## trigonal Al3SbAs2 (space group P3m1, #156), (11-20) facet, thickness t = 6.3 Å
DFT (PBE) results
IP: 5.13 eV

## β-silicon nitride (space group P6_3/m, #176), (0001) facet, thickness t = 4.4 Å
PET-MAD-S 1.6 (machine-learned potential) results
surface energy γ: 3.12 J/m2
experimental value: Si3N4 (phase not stated): mean surface energy = 1.8 J/m² (clean powder)

## LaYO3 (space group P-3m1), Ba substituting for La, 1 in 6
DFT (r2SCAN) results
total spin magnetic moment of the cell: 1 Bohr magnetons
maximum spin magnetic moment on a single atom: 0.176 Bohr magnetons

## orthorhombic V2HfTa2C5 (space group Imm2, #44), (010) facet, thickness t = 6.6 Å
MACE-MPA-0 (machine-learned potential) results
surface energy γ: 1.86 J/m2

## monoclinic ordered Hf0.25Zr0.5Ti0.25O2 (space group Pm, #6), neutral oxygen vacancy defect (site 4 of 8), 24-atom supercell, referenced to the pure elements
DFT (PBE) results
formation energy E_f: 5.45 eV

## cubic aluminum nitride (AlN) (space group F-43m, #216), (110) facet, thickness t = 6.2 Å
HSE06@PBE results
electron affinity: 2.96 eV
experimental value: AlN (wurtzite, P63mc): electron affinity = 1.9 eV (298 K)

## MnPt3, (111)-oriented film, t ≈ 9 Å, outermost Mn atoms replaced with Nb
DFT (PBE) results
near-E_F spin polarization: 26.63 %
maximum spin magnetic moment on a single atom: 3.798 Bohr magnetons

## zinc-blende GaN (space group F-43m), (110) surface, 6.4 Å film
DFT (PBE) results
surface energy γ: 1.68 J/m2

## tetragonal CdPbO2 (space group P4mm, #99), two-dimensional crystal, 1 layer thick
PBE0@PBE results
remark: doubtful
IP: 5.50 eV

## silver (Ag), neutral vacancy, 27-atom supercell, referenced to the pure elements
DFT (PBE) results
formation energy E_f: 0.88 eV
experimental value: Ag (fcc, Fm-3m): vacancy formation energy = 1.11 eV

## rhombohedral CdIn4As4Se (space group R3m, #160)
DFT (PBE) results
atomic volume: 29.7 Å3/atom

## orthorhombic NbW2 (space group Fmmm, #69), (010) facet, thickness t = 6.8 Å
DFT (PBE) results
average nearest-neighbor distance: 2.742 Å
distance between the top and bottom atomic planes of the slab: 4.650 Å
minimum nearest-neighbour distance: 2.699 Å

## trigonal beryllium chloride (BeCl2) (space group P-3m1, #164)
rev-vdW-DF2 results
calculated E_g^dir: 6.243 eV

## tetragonal SnPbSeTe (space group P4/nmm, #129), (100) facet, thickness t = 4.4 Å
DFT (LDA) results
calculated energy gap: 1.08 eV

## wurtzite cadmium telluride (space group P6_3mc, #186), (10-10) facet, thickness t = 12.1 Å
r2SCAN+rVV10 results
calculated energy gap: 1.56 eV
experimental value: CdTe (wurtzite, P63mc): band gap = 1.53 eV (nanostructure, micro-photoluminescence)

## rhombohedral PbSb2Te4 (space group R-3m, #166), two-dimensional crystal, 1 layer thick
DFT (LDA) results
electron affinity: 4.61 eV

## orthorhombic ordered InTe0.5Se0.5 (space group Pmn2_1, #31)
r2SCAN+D3(BJ) results
electron band mass: 0.11 m₀

## rhombohedral TiNbCN (space group R3m, #160), (11-20) facet, thickness t = 6.1 Å
DFT (PBEsol) results
surface energy γ: 3.17 J/m2

## Cd2SSe (space group P3m1)
DFT (PBEsol) results
unit-cell edge length a: 4.204 Å
lattice parameter c: 6.865 Å
ρ_calc: 5.308 g cm⁻³
average nearest-neighbor distance: 2.548 Å
minimum nearest-neighbour distance: 2.520 Å

## Ta3W2C5 (space group Immm)
DFT (PBE) results
atomic volume: 10.9 Å3/atom

## monoclinic ordered Ga0.4Al0.6P0.2Sb0.8 (space group Cm, #8), neutral aluminum vacancy defect (next to 4 Sb), 30-atom supercell, referenced to the pure elements
DFT (PBEsol) results
remark: doubtful
formation energy E_f: 1.94 eV

## hexagonal nickel(II) sulfide, (10-10) facet, thickness t = 6.0 Å
DFT (r2SCAN) results
remark: doubtful
workfunction: 5.48 eV

## hexagonal InGa2N3 (space group P6_3mc, #186), substitutional tin on the gallium site (site 2 of 2), 1 out of 12
DFT (r2SCAN) results
substitutional energy: 2.20 eV

## Y3ICl2, two-dimensional crystal
DFT (r2SCAN) results
formation enthalpy: -1.52 eV per atom